BEEF-vdW run on C12H6Se6 in C2/c, no. 15, at 6 GPa finished: calculated smallest valence-to-conduction band gap at the same k-point = 0.667 eV
PET-OMat-S (machine-learned potential) run on B6PBi3Sb2 in P3m1, no. 156 (remark: without LO-TO splitting) finished: top zone-centre optical mode = 723 cm-1
hybrid DFT (HSE06) run on lutetium tantalate in Cmc2_1, no. 36, +3% uniaxial strain along [001] finished: calculated energy gap = 5.0 eV
PBEsol+DMFT run on intermetallic Sc2NiGa2 in Amm2, no. 38 finished: largest persistent d-electron local moment in the paramagnet = 0.041 μB, max. d-shell μ_inst = 1.014 μB, quasiparticle mass enhancement = 1.059
PBEsol+U run on LAO in Imma, no. 74, on the lattice of LaVO3 finished: calculated smallest valence-to-conduction band gap at the same k-point = 3.795 eV; vs measured: unstrained LaAlO3 (R-3c): band gap = 5.6 eV (single crystal, optical measurement)
HISS run on CdAt2 in I-42d, no. 122 finished: second-order elastic constant C13 = 5.82 GPa, second-order elastic constant C33 = 12.06 GPa, second-order elastic constant C44 = 6.58 GPa, Poisson's ratio from the Hill-averaged bulk and shear moduli = 0.225, longitudinal wave velocity of the polycrystalline aggregate = 1.301 km s⁻¹, v_t (polycrystal) = 0.775 km s⁻¹
DFT (r2SCAN) run on V5Ge3 in P63/mcm (remark: doubtful) finished: atomic volume = 14 Å3/atom; vs measured: volume = 14.23 Å³/atom (diffraction)
SevenNet-0 (machine-learned potential) run on intermetallic CaCoPd2Ga4 in R-3m, no. 166 finished: second-order elastic constant C44 = 12.81 GPa, Poisson's ratio from the Hill-averaged bulk and shear moduli = 0.408, longitudinal wave velocity of the polycrystalline aggregate = 3.765 km s⁻¹, v_t (polycrystal) = 1.482 km s⁻¹, Debye temperature (elastic) = 194.1 K
DFT (r2SCAN) run on BiZnSbO in P4/nmm, no. 129 finished: atomic volume = 20 Å3/atom
hybrid DFT (HSE06) run on CuCd2GaTe4 in I-42m finished: second-order elastic constant C33 = 66.77 GPa, second-order elastic constant C44 = 26.02 GPa, Poisson's ratio from the Hill-averaged bulk and shear moduli = 0.306, longitudinal wave velocity of the polycrystalline aggregate = 3.461 km s⁻¹, v_t (polycrystal) = 1.830 km s⁻¹, Debye temperature (elastic) = 193.1 K
AM05+U run on Ca3FeRuSe8 in R3m finished: electronic DOS in a window of about ±0.4 eV centered on the Fermi energy = 0.519 states/eV per atom, spin polarization near E_F = 9.84 %, highest spin magnetic moment among all atomic sites = 3.576 μB
DFT (r2SCAN) run on Zr6Ge2N in P-31m, no. 162, +2% biaxial strain in the (11-20) plane finished: cell length a = 6.321 Å, c lattice constant = 5.551 Å, calculated density = 6.236 g/cm3, average nearest-neighbour interatomic distance = 2.419 Å, shortest N nearest-neighbour distance = 2.356 Å, distance from N to its farthest first-shell neighbor = 2.357 Å